Calculated properties

Calculations on trigonal HgMg2SeTe2 (No. 156) with GGA-PBEsol yield a lowest ω_opt(Γ) (< 0 if imaginary) of 23.97 1/cm.
With PET-OMat-S (machine-learned potential), we obtain for alpha-WO3 (No. 130) (external pressure of 2 GPa) a lowest ω_opt(Γ) (< 0 if imaginary) of -26.07 1/cm.
Calculations on cubic TaMoCo4 (No. 216) with SevenNet-l3i5 (machine-learned potential) yield a lowest ω_opt(Γ) (< 0 if imaginary) of 54.46 1/cm.
Calculations on Ti5MoC6 (C2/m) with GFN1-xTB (tight binding) yield a lowest ω_opt(Γ) (< 0 if imaginary) of 159.8 1/cm.
With MACE-MPA-0 (machine-learned potential), we obtain for cubic LiIrAl2 (No. 225) (fixed LiIrGa2 cell) a lowest ω_opt(Γ) (< 0 if imaginary) of 179.7 1/cm.
Calculations on cubic NbFeSb (No. 216) (shear strain of +2.25% between the [001] and [110] directions) with PET-OMat-S (machine-learned potential) yield a lowest ω_opt(Γ) (< 0 if imaginary) of 201.8 1/cm.
Calculations on monoclinic ZnSiO3 (No. 12) with r²SCAN yield a lowest ω_opt(Γ) (< 0 if imaginary) of 110.0 1/cm.
With MACE-MPA-0 (machine-learned potential), we obtain for BaCaHf2O6 (Imm2) a lowest ω_opt(Γ) (< 0 if imaginary) of -58.24 1/cm.
Calculations on hcp Ir (No. 194) (-1% equibiaxial strain in (0001)) with GFN1-xTB (tight binding) yield a lowest ω_opt(Γ) (< 0 if imaginary) of 65.69 1/cm.
With CHGNet 0.3.0 (machine-learned potential), we obtain for hcp Pd (P63/mmc) (+4.5% shear strain between [1-100] and [0001]) a lowest ω_opt(Γ) (< 0 if imaginary) of 67.42 1/cm.
Calculations on trigonal CaTiO2Te (No. 156) (shear strain of +4.5% between the [0001] and [1-100] directions) with GGA-PBE yield a lowest ω_opt(Γ) (< 0 if imaginary) of 94.43 1/cm.
Calculations on monoclinic Cu2ScAlO4 (No. 10) with SevenNet-l3i5+D3(BJ) (machine-learned potential) yield a lowest ω_opt(Γ) (< 0 if imaginary) of 51.91 1/cm.
With PET-OMAD-S (machine-learned potential), we obtain for ScPO4 (I-4) (+0.8% biaxial strain in the (001) plane) a lowest ω_opt(Γ) (< 0 if imaginary) of 44.69 1/cm.
Calculations on a two-dimensional structure of SnSe2 (isotropic in-plane strain of +2.4%) with revPBE yield a lowest ω_opt(Γ) (< 0 if imaginary) of 102.0 1/cm.
With LDA, we obtain for alpha-cristobalite SiO2 (No. 96) a lowest ω_opt(Γ) (< 0 if imaginary) of 45.80 1/cm, an average high-frequency dielectric constant of 2.315, a zero-frequency electronic refractive index (directional average) of 1.521 and a refractive index difference n_e − n_o of -0.005. Experimentally, it has an electronic permittivity of 2.2 (along c), a refractive index of 1.49 (cristobalite, at 589 nm, single listed index) and a size of the birefringence of 0.003 (β-cristobalite (low), at 589 nm).
With GGA-PBE, we obtain for tetragonal ordered SnS0.5Te0.5 (No. 123) a lowest ω_opt(Γ) (< 0 if imaginary) of -112.8 1/cm.
With GGA-PBEsol, we obtain for monoclinic TaSi5Ge6 (No. 5) a lowest ω_opt(Γ) (< 0 if imaginary) of 54.34 1/cm.
Calculations on hexagonal Ga2CO (No. 187) with MACE-MPA-0 (machine-learned potential) yield a lowest ω_opt(Γ) (< 0 if imaginary) of -254.6 1/cm.
Calculations on LiZnPS4 (I-4) (at 0.5 GPa) with GGA-PBE yield a lowest ω_opt(Γ) (< 0 if imaginary) of 81.99 1/cm, an average high-frequency dielectric constant of 4.852, a zero-frequency electronic refractive index (directional average) of 2.203 and a refractive index difference n_e − n_o of 0.031.
Calculations on SnCO4 (I-4) with revPBE yield a lowest ω_opt(Γ) (< 0 if imaginary) of 157.8 1/cm.
With GGA-PBEsol, we obtain for orthorhombic ordered Ta0.5Nb0.5Mo (No. 47) a lowest ω_opt(Γ) (< 0 if imaginary) of 156.3 1/cm.
Calculations on WTaGe2Si2 (P4/mmm) with GGA-PBEsol yield a lowest ω_opt(Γ) (< 0 if imaginary) of 128.3 1/cm.
Calculations on hexagonal SrAlSn (No. 187) with r²SCAN yield a lowest ω_opt(Γ) (< 0 if imaginary) of -26.76 1/cm.
Calculations on NiAs-type SnCu (P63/mmc) (+1% uniaxial strain along [0001]) with LDA yield a lowest ω_opt(Γ) (< 0 if imaginary) of 124.5 1/cm.
With PET-OMat-S (machine-learned potential), we obtain for half-Heusler HfCoBi a lowest ω_opt(Γ) (< 0 if imaginary) of 143.7 1/cm.
With GGA-PBE, we obtain for tetragonal Sr4Al2TaNbO12 (No. 139) a lowest ω_opt(Γ) (< 0 if imaginary) of -149.4 1/cm.
Calculations on ScInN2 (R-3m) (+1.5% uniaxial strain along [0001]) with GGA-PBE yield a lowest ω_opt(Γ) (< 0 if imaginary) of 117.2 1/cm and an average high-frequency dielectric constant of 9.335.
Calculations on GeSi3 (P3m1) with GFN1-xTB (tight binding) yield a lowest ω_opt(Γ) (< 0 if imaginary) of 77.08 1/cm.
Calculations on a two-dimensional structure of Bi2Te3 (isotropic in-plane strain of -0.5%) with PET-OMat-S+D3(BJ) (machine-learned potential) yield a lowest ω_opt(Γ) (< 0 if imaginary) of 35.76 1/cm.
Calculations on orthorhombic K2ZnO2 (No. 71) with GGA-PBE yield a lowest ω_opt(Γ) (< 0 if imaginary) of -137.4 1/cm.
With GFN1-xTB (tight binding), we obtain for a two-dimensional structure of ordered W0.5Mo0.5Se2 (uniaxial ε = +0.8% along the shortest lattice translation) a lowest ω_opt(Γ) (< 0 if imaginary) of 87.40 1/cm.
Calculations on hexagonal ordered W0.25Mo0.75S2 (No. 187) (-2.4% equibiaxial strain in (0001)) with GFN1-xTB (tight binding) (remark: doubtful: it relaxed to a cell whose proportions differ from the given one's by over 8%) yield a lowest ω_opt(Γ) (< 0 if imaginary) of 15.14 1/cm.